Simulation summary

ScGe₃O₆H₃ in R3m, at 6 GPa
functional: BLYP
hole effective mass m_h* harmonically averaged over directions: 3.567 m0

C₇H₈N₄Te in P2₁, -3% biaxial strain in the (010) plane, other dimensions held
functional: MACE-MPA-0+D3(BJ) (machine-learned potential)
E_strain: 2.872 meV per atom
mean biaxial stress (tension positive): -1.036 GPa

Ga8TeSe4S3 in P3m1, -2.4% biaxial strain in the (0001) plane
functional: PET-OMAD-S+D3(BJ) (machine-learned potential)
mean atomic volume: 21.6 Å3/atom

Mn₂Co₃Sn in P3̄m1
functional: MACE-MPA-0 (machine-learned potential)
elastic tensor component C44: 74.29 GPa
Hill-averaged Poisson ratio: 0.287
longitudinal sound speed in the polycrystalline material: 5.685 km s⁻¹
polycrystalline transverse sound velocity: 3.107 km s⁻¹
θ_D from the mean sound velocity: 439.5 K

orthorhombic tritantalum pentanitride
functional: mTASK
calculated E_gap: 1.96 eV

CrMnSb₂O₈ in Cmmm
functional: DFT (r2SCAN)
a: 6.425 Å
cell length b: 6.749 Å
c-axis lattice parameter: 6.096 Å
mass per unit volume: 6.011 g cm⁻³
average nearest-neighbor distance: 1.974 Å

Cd₂Hg₂ZnSe₅ in I4̄m2
functional: Stillinger-Weber (force field)
frequency of the lowest Γ-point optical mode (negative values denote imaginary frequencies): 41.55 cm⁻¹

ScTiCoIn in P4mm
functional: PET-OMat-S (machine-learned potential)
compression modulus: 95 GPa

orthorhombic yttrium monoaluminate, +1% biaxial strain in the (001) plane, other dimensions held
functional: hybrid DFT (HSE06)
calculated E_gap: 7.46 eV

Mg₂Y₃ in P4/mmm, at 1.5 GPa
functional: DFT (PBEsol)
remark: doubtful
RI at 193 nm: 1.209

Pd₃Ni₇ in C2/m
functional: PET-OMat-S (machine-learned potential)
remark: without LO-TO splitting
ω_max(Γ): 261 cm⁻¹

LiMnSbO in Pmma, on the lattice of LiMnAsO
functional: DFT (PBEsol)
calculated E_gap: 0.00 eV

4H-ZnS in P63mc, +0.5% biaxial strain in the (11-20) plane
functional: evGW@r²SCAN
calculated E_gap: 3.93 eV
measured: unstrained ZnS (4H, P63mc): band gap 3.85 eV

Pb4Cd2TeSSe4 in C2, +1.6% biaxial strain in the (100) plane, other dimensions held
functional: DFT (r2SCAN)
calculated E_gap: 0.69 eV

LHO (La₂Hf₂O₇) in P2₁
functional: DFT (r2SCAN)
mean atomic volume: 14.2 Å3/atom

TlIBr₆ in P1̄
functional: DFT (r2SCAN)
ΔH_f: -0.46 eV atom⁻¹

Os₃Pd₄ in C2/m
functional: DFT (r2SCAN)
calculated E_gap: 0.00 eV

YTlSeTe in P-6m2
functional: BEEF-vdW
calculated minimum direct band gap: 1.980 eV

C₄H₄FN₃O in P2₁/c
functional: HSE06+D3
a: 4.090 Å
cell length b: 9.465 Å
c-axis lattice parameter: 13.14 Å
mass per unit volume: 1.751 g cm⁻³
average nearest-neighbor distance: 1.164 Å
β (conventional cell): 105.7 °
measured: a = 4.063 Å (single crystal, 150 K, single-crystal X-ray diffraction, on the paper's own axes)

Ta₃WB₄ in Pm
functional: DFT (r2SCAN)
mass per unit volume: 14.51 g cm⁻³
average nearest-neighbor distance: 2.129 Å

Lu₆Al₂O in Fm3̄m, on the lattice of Lu6In2O
functional: DFT (PBEsol)
electronic density of states near the Fermi level (within about 0.2 eV): 0.801 states/eV per atom

Ta5Rh in Cmmm
functional: DFT (r2SCAN)
calculated E_gap: 0.00 eV

CoRu₅Sn₆ in C2/m, -2.4% biaxial strain in the (001) plane
functional: DFT (LDA)
magnetic moment per atom: 0.14 μ_B/atom

Ti3FeS6 in R-3
functional: DFT (PBEsol)
mass per unit volume: 4.201 g cm⁻³
average nearest-neighbor distance: 2.306 Å
a: 5.715 Å
c-axis lattice parameter: 16.43 Å
Fe-site bond length averaged over the 6 nearest neighbours: 2.265 Å

LiNbIrAl in P4222
functional: DFT (PBEsol)
ΔH_f: -0.30 eV atom⁻¹

Ta4AlW5 in P4/mmm
functional: DFT (r2SCAN)
mean atomic volume: 16.5 Å3/atom

Li₂HfZr₃N₆ in Cm, at 4 GPa
functional: hybrid DFT (HSE06)
mean atomic volume: 11.3 Å3/atom

Sn₈Si₇C in R3m
functional: DFT (PBEsol)
mean atomic volume: 25.5 Å3/atom

dimorphite (tetraarsenic trisulfide), +1% biaxial strain in the (001) plane
functional: mBEEF
hole effective mass m_h* harmonically averaged over directions: 2.174 m0

B8 beryllium selenide
functional: hybrid DFT (HSE06)
calculated E_gap: 1.06 eV
measured: BeSe (adamantine, F-43m): band gap 4.3 eV (300 K)

α-cadmium diphosphide, +1% biaxial strain in the (100) plane
functional: DFT (r2SCAN)
hole effective mass m_h* harmonically averaged over directions: 0.582 m0
E_strain: 1.214 meV per atom
mean biaxial stress (tension positive): 0.955 GPa

CdGa₂GeAs₄ in I4̄2m
functional: hybrid DFT (HSE06)
calculated minimum direct band gap: 0.815 eV